First-principles data

SnPdF₆ (R3̄m) (fixed PdPbF₆ cell) was studied in HSE, where its calculated smallest direct gap equals 2.649 eV.

SnO₂ (stannic oxide) (Ima2) was studied in CAM-B3LYP, where its calculated smallest direct gap equals 7.238 eV. Experimentally, SnO2 (tetragonal, P42/mnm) has a band gap of 3.54 eV (300 K).

Within DD-r²SCANH, B1 barium monoxide (+1% (001) biaxial strain, out-of-plane dimension fixed) is found to have a calculated smallest direct gap of 4.184 eV. In experiments on unstrained BaO (NaCl type, Fm-3m), the smallest direct gap is 3.98 eV (single crystal, 2 K, direct gap at X point).

Within GW (G₀W₀@PBE), ordered Mg₀.₂₅Zn₀.₇₅Te (P4̄3m) ((110) in-plane biaxial strain of +1.5%) is found to have a calculated smallest direct gap of 2.032 eV. Experimentally, unstrained Mg0.25Zn0.75Te (alloy, F-43m) has a band gap of 2.4 eV (UV-vis-NIR transmittance).

Within r²SCAN+D3(BJ), ZnHg₂CdTeS₃ (Amm2) (strained +2.25% in shear between [010] and [001]) is found to have a calculated smallest direct gap of 0.421 eV.

Within rMS-RPBEl, AgYO₂ (P2/m) is found to have a calculated smallest direct gap of 1.598 eV.

Within r²SCAN, delafossite CuGaO2 (R-3m) (+1% biaxial strain in the (10-10) plane, other dimensions held) is found to have a calculated smallest direct gap of 2.044 eV. As measured, CuGaO2 (Pna21) has an optical gap of 1.47 eV (at an unstated temperature, by diffuse reflectance, on a powder).

LaKO₂ (R3̄m) (at a pressure of 5 GPa) was studied in AM05, where its calculated smallest direct gap equals 3.693 eV.

ZnAgCuGeS₄ (I4̄) was studied in r²SCAN, where its calculated smallest direct gap equals 0.729 eV.

SrZnO₂ (strontium zinc oxide) (R3̄m) ((101̄0) in-plane biaxial strain of -1%) was studied in DD-RSH-CAM+SOC, where its calculated smallest direct gap equals 6.176 eV. In the lab, SrZnO2 (Pnma) shows a band gap of 3.95 eV (nanostructure, optical absorption edge).

ordered ZnS₀.₆Se₀.₄ (R3m) was studied in HSE, where its calculated smallest direct gap equals 2.618 eV.

Pb₄Sr₂Te₅S (C2/m) was studied in DD-RSH-CAM, where its calculated smallest direct gap equals 1.743 eV.

Within r²SCAN, AlZnAsSe (R3m) ((0001) in-plane biaxial strain of -0.5%) is found to have a calculated smallest direct gap of 2.016 eV.

Mg2ZnN2 (I4/mmm) (at 16 GPa) was studied in HSE, where its calculated smallest direct gap equals 1.153 eV.

Within TM, TiSi₃C₄ (P3m1) is found to have a calculated smallest direct gap of 1.337 eV.

Al₂InScN₄ (P4̄m2) (at a pressure of 2.5 GPa) was studied in HSE, where its calculated smallest direct gap equals 3.330 eV.

kesterite CZGS ((100) in-plane biaxial strain of +3%) was studied in optB88-vdW+U, where its calculated smallest direct gap equals 1.094 eV. In the lab, unstrained Cu2ZnGeS4 (kesterite, I-4) shows an optical gap of 1.85 eV (powder, 298 K, direct-transition Tauc plot, synthesized with 5% sulfur excess, diffuse reflectance).

AlZnSbTe (R3m) (uniaxial [11̄00] strain of +2%) was studied in AK13, where its calculated smallest direct gap equals 2.030 eV.

ordered Sc₀.₇₅In₀.₂₅N (I4/mmm) (at a pressure of 1.5 GPa) was studied in HSE, where its calculated smallest direct gap equals 1.796 eV.

CdCu₂SiSe₄ (Pmn2₁) (strained +4.5% in shear between [100] and [001]) was studied in GLLB-SC, where its calculated smallest direct gap equals 1.477 eV.

Within GW (G₀W₀@r²SCAN), NbZr₂LaO₈ (I4̄) is found to have a calculated smallest direct gap of 5.408 eV.

Within HSE12s, ordered CdS₀.₇₅Te₀.₂₅ (Cm) is found to have a calculated smallest direct gap of 1.323 eV.

Mg2Cd3SSe4 (Imm2) was studied in DSH, where its calculated smallest direct gap equals 3.001 eV.

YFr₃F₆ (I4/m) was studied in HSE, where its calculated smallest direct gap equals 7.578 eV.

SnPbS2 (Pm) was studied in CAM-B3LYP, where its calculated smallest direct gap equals 3.966 eV.

Within GGA-PBEsol, GaAl2N3 (P-3m1) (+2% uniaxial strain along [11-20]) is found to have a calculated smallest direct gap of 3.827 eV. In experiments on GaAl2N3 (alloy, P63mc), the band gap is 4.87 eV (film, optical transmittance and reflectance).

Within QSGW, BaHfP2O8 (C2/m) is found to have a calculated smallest direct gap of 9.068 eV.

CH₄ (methane) (I4̄3m) (at a pressure of 2 GPa) was studied in LDA, where its calculated smallest direct gap equals 7.800 eV.

Within HSE, Ga4BP5 (I-4m2) is found to have a calculated smallest direct gap of 1.408 eV.

ordered In₀.₅Ga₀.₅N (P3m1) (uniaxial [0001] strain of -2%) was studied in GW (G₀W₀@PBEsol), where its calculated smallest direct gap equals 1.206 eV. When In0.5Ga0.5N (alloy, wurtzite, P63mc) is measured, the band gap is 1.75 eV (film, 295 K, optical absorption).

magnesium aluminum oxide spinel (Fd3̄m) (uniaxial [110] strain of +1%) was studied in HISS, where its calculated smallest direct gap equals 8.285 eV.

Within M08-SO, ScNa₃P₂O₈ (C2/m) is found to have a calculated smallest direct gap of 9.651 eV.